r²SCAN+rVV10 predicts that Ba5SnS6 (#12) has an electron density-of-states effective mass of 1.1 m_e, a Nc at 300 K of 2.9e+19 cm^-3, a splitting between the lowest and second-lowest conduction bands of 0.54 eV, an effective mass (holes) of 2.4 m_e, a hole density-of-states effective mass of 5.9 m_e and a Nv at 300 K of 3.6e+20 cm^-3.
r2SCAN meta-GGA gives NdScSi (I4/mmm) an absorptive part ε2 of the interband dielectric function averaged from 800 to 2500 nm of 18.
Experimentally, (NH4)2TiF5 (Pnma) has a volume of 8.31 Å³/atom (293 K, diffraction). r²SCAN+U+rVV10 gives (NH4)2TiF5 (Pnma) an average volume per atom of 8.2 Å^3/atom.
r2SCAN meta-GGA gives ordered Sr0.5Ca1.5PuN3 (#12) a ΔHf of -1.26 eV/atom.
r2SCAN meta-GGA predicts that FrNaF2 (#129) has an electron density-of-states effective mass of 0.39 m_e, a Nc at 300 K of 6.1e+18 cm^-3, a splitting between the lowest and second-lowest conduction bands of 1.05 eV, an effective mass (holes) of 1.9 m_e, a hole density-of-states effective mass of 7.1 m_e and a Nv at 300 K of 4.7e+20 cm^-3.
r2SCAN meta-GGA predicts that HfCu2Zn2 (#59) has a Vzz at the Hf nucleus of -22.6 ×10²¹ V/m², a (Vxx − Vyy)/Vzz at the Hf site of 0.18, a magnitude of the Hf quadrupole coupling constant of 1838 MHz and a highest nuclear quadrupole resonance frequency of hafnium of 393 MHz.
r2SCAN meta-GGA gives V14CrIr (#65) a ΔHf of -0.14 eV/atom.
r2SCAN meta-GGA gives HfNiRhPd (#47) a magnetic moment on the hafnium atom of -0.06 μB, a magnetic moment on the nickel atom of 0.50 μB, a magnetic moment on the rhodium atom of 0.20 μB and a magnetic moment on the palladium atom of 0.10 μB.
r²SCAN+rVV10 shifted to the HSE06 gap predicts that RbErSeS (#160) (remark: 4f levels left out) has a direct absorption onset at α = 1 μm⁻¹ of 3.71 eV, a computed offset of the absorption onset above the band gap of 0.85 eV, a direct absorption onset at α = 10 μm⁻¹ of 3.82 eV, an α at 589 nm (direct transitions only) of 0.00 per μm and an ideal solar conversion efficiency of a 0.5 micron thick PV cell without phonon-assisted absorption of 0.4 %.
r2SCAN meta-GGA predicts that Ag7ZnAl4 (C2/m) has a mean Bader basin volume V_Bader of Ag of 19.1 Å^3, a mean Bader basin volume V_Bader of Zn of 13.6 Å^3 and a mean Bader basin volume V_Bader of Al of 11.7 Å^3.
r2SCAN meta-GGA predicts that Ba3AgGa4 (Pmmn) has a colour parameter L* of 77, a CIELAB a* of 0.00, a CIELAB b* of 2 and a metric chroma C*ab of 2.
r²SCAN+rVV10 gives C9H9F3N2O3S (#4) a stiffness coefficient c46 of 2.2 GPa.
r2SCAN meta-GGA gives MnPdAu2 (#123) a colour parameter L* of 78, a CIELAB a* of 0.00, a CIELAB b* of 5 and a metric chroma C*ab of 5.
r²SCAN + spin-orbit coupling gives Cd2(SO4)(OH)2 (#14) a spin-splitting energy ΔE (VB) of 0.00 meV, a spin-splitting parameter α of the valence band of 0.00 eV Å, a spin splitting ΔCB of 0.00 meV and a spin-splitting strength α in the conduction band of 0.00 eV Å.
r2SCAN meta-GGA gives V2MnRh3 (#65) an average Bader charge of V of 1.12 e, an average Bader charge of Mn of 0.64 e and an average Bader charge of Rh of -0.96 e.
r2SCAN meta-GGA predicts that ScIrIn5 (#123) has a colour parameter L* of 79, a CIELAB a* of 3, a CIELAB b* of 2 and a metric chroma C*ab of 4.
HSE06 hybrid DFT predicts that Y4IrSe3 (Cmmm) has a computed Eg of 0.00 eV.
r2SCAN meta-GGA predicts that W5Mo (#65) has a bulk modulus K of 312 GPa.
r2SCAN meta-GGA predicts that ZnRhSnS4 (#74) has a computed Eg of 0.00 eV.
r²SCAN+rVV10 gives NaSn(HPO4)F (#62) a first-order pressure coefficient of the electronic gap of -48.6 meV/GPa, a computed band gap volume deformation potential of 1.84 eV, a computed volume deformation potential of the minimum direct band gap of 0.34 eV and a bulk modulus of 37.8 GPa.
r2SCAN meta-GGA predicts that TaCoAl (#189) has a density of states at the Fermi energy including spin-orbit interaction of 0.14 per eV per atom and a cohesive energy Ec including the spin-orbit interaction of 5.59 eV/atom.
r2SCAN meta-GGA gives Ti2MoAl2 (C2/m) an average Bader charge of Ti of 0.95 e, an average Bader charge of Mo of -1.48 e and an average Bader charge of Al of -0.21 e.
r²SCAN+rVV10 predicts that C10H18CdN4O8 (#12) has an average Bader charge of N of -0.85 e, an average Bader charge of H of 0.37 e, an average Bader charge of Cd of 1.37 e, an average Bader charge of C of 0.54 e and an average Bader charge of O of -1.27 e.
r²SCAN+rVV10 shifted to the HSE06 gap gives ordered Rb0.5K0.5SnBi (#156) a static refractive index n(0) of 3.89, an ε_inf of 15.2, an index of refraction at 589 nm of 4.18, an optical anisotropy Δn in the long-wavelength limit of 0.411, a 589 nm birefringence of 1.651 and a direct absorption onset at α = 1 μm⁻¹ of 0.26 eV.